DFT results

With G₀W₀@r2SCAN, we obtain for BePbP2 [I-42d, #122] a calculated band gap by G0W0 of 0.80 eV. With G₀W₀@r2SCAN, we obtain for BiO2 [C2/c, #15] (atoms: as cut, against: InP) a calculated band gap by G0W0 of 2.15 eV. In the lab, it shows an optical gap of 2.0 eV (at an unstated temperature). Calculations on ZrSnO4 [Cmmm, #65] with G₀W₀@r2SCAN yield a calculated band gap by G0W0 of 4.40 eV. With G₀W₀@r2SCAN, we obtain for MgAl2GeN4 [Pmn21] a calculated band gap by G0W0 of 5.48 eV.